First-principles data

When Ge4S2SeTe (Pm) is calculated with rev-vdW-DF2, the mean interlayer distance is 5.535 Å. We ran LDA on hexagonal ordered In₀.₅Ga₀.₅S (No. 186) and found that its directionally averaged hole effective mass (harmonic mean) is 0.266 m_e, its modulus of rigidity (Hill average) is 20.61 GPa, its E_Hill is 52.06 GPa, its C11 is 99.87 GPa and its C12 is 30.35 GPa. We ran MACE-MPA-0 (machine-learned potential) on tetragonal Hf₄TiSnSi₂O₁₆ (No. 115) and found that its ΔHf is -3.13 eV atom⁻¹. When an isolated sheet of rhombohedral GaTe (No. 160) (1 layer) is calculated with PBE+D3(BJ), the cleaving energy is 0.31 J m⁻². We ran vdW-DF-cx on an isolated sheet of monoclinic YBi₂SbS₆ (No. 8) (1 layer) (remark: doubtful) and found that its ionization potential is 6.07 eV. We ran HSE06@PBE on a (10-10) film of GaN (about 14 Å thick) and found that its computed min. direct gap is 2.897 eV. We ran r²SCAN on the (100) face of orthorhombic NiGe (10.5 Å film) (remark: doubtful: it includes the strain energy of another functional's geometry) and found that its surface energy is 1.92 J m⁻². When an isolated sheet of monoclinic ordered W₀.₇₅Mo₀.₂₅S₁.₇₅Te₀.₂₅ (No. 8) (2 layers) is calculated with PBE0@PBE (remark: doubtful), the ionization potential is 5.25 eV. We ran GGA-PBEsol on the (001) face of orthorhombic NiSi (No. 59) (9.4 Å film) and found that its average nearest-neighbour interatomic distance is 2.337 Å, its vertical distance between the film's topmost and bottommost nuclei is 7.867 Å and its smallest interatomic separation is 2.336 Å. When a film, in (111) orientation, of In (about 8 Å thick) is calculated with r²SCAN, the work function φ is 3.94 eV. We ran r²SCAN on a Hf substitutional on Nb (site 1 of 2) in orthorhombic TiNb₂N₃ (No. 63) (25% Hf) and found that its unit-cell parameter a is 2.988 Å, its unit-cell edge length b is 15.52 Å, its lattice parameter c is 5.411 Å, its average nearest-neighbor distance at the 6-coordinate dopant site is 2.219 Å and its relative change in volume per atom is 1.631 %. We ran PBE+D3(BJ) on the (112̄0) face of rhombohedral AlBAs₂ (No. 160) (9.3 Å film) (remark: doubtful: it includes the strain energy of another functional's geometry) and found that its surface energy is 0.82 J m⁻². When the (112̄0) face of trigonal InGaAlN₃ (No. 156) (6.6 Å film) is calculated with GGA-PBE, the average nearest-neighbour interatomic distance is 1.909 Å, the vertical distance between the film's topmost and bottommost nuclei is 5.514 Å and the smallest interatomic separation is 1.802 Å. We ran MACE-MPA-0+D3(BJ) (machine-learned potential) on a Ga substitutional on W in hexagonal ordered W₀.₂₅Mo₀.₇₅S₂ (No. 187) (1 in 4) and found that its substitution energy is 2.88 eV. When a neutral O interstitial in Hf3ZrO8 (I-42m) (24-atom cell, from the pure elements) is calculated with GGA-PBEsol, the E_f is 1.95 eV. We ran MACE-MPA-0 (machine-learned potential) on the (110) face of tetragonal CuSnAs₂ (No. 122) (8.2 Å film) and found that its surface energy is 0.55 J m⁻². We ran GGA-PBEsol on a Ga substitutional on Cd (site 2 of 3) in trigonal Cd₃Zn₃S₄Se₂ (No. 156) (1 in 9) and found that its unit-cell parameter a is 4.002 Å, its lattice parameter c is 19.85 Å, its average nearest-neighbor distance at the 4-coordinate dopant site is 2.460 Å and its relative change in volume per atom is -0.247 %. Measurements on Li2Si2O5 (Ccc2) find a volume of 11.23 Å³/atom (293 K, diffraction). When Li2Si2O5 (Ccc2) is calculated with SevenNet-0+D3(BJ) (machine-learned potential), the V/N is 11.3 A^3/atom. When a Sc substitutional on Ta in orthorhombic TaRe (No. 65) (1 in 16) is calculated with r²SCAN, the substitution energy is 0.42 eV. When a Bi substitutional on Ti in trigonal Sr₃ZrTi₂O₉ (No. 147) (1 in 6) is calculated with PW91 (remark: doubtful: it includes the strain energy of another functional's geometry), the substitution energy is 7.97 eV. We ran LDA on orthorhombic CrB₄ (No. 71) and found that its density of states N(E) averaged over approximately EF ± 0.2 eV is 0.103 states/eV per atom. When a film, in (100) orientation, of ThSb₂ (about 9 Å thick) is calculated with LDA, the work function φ is 5.02 eV. When the (112̄0) face of trigonal Y₃C₂Br (No. 164) (7.2 Å film) is calculated with LDA, the CBM depth below vacuum is 2.44 eV. We ran GGA-PBEsol on Al substituting for Na in NaH (Fm-3m) (1 in 16) and found that its substitution energy is 2.20 eV.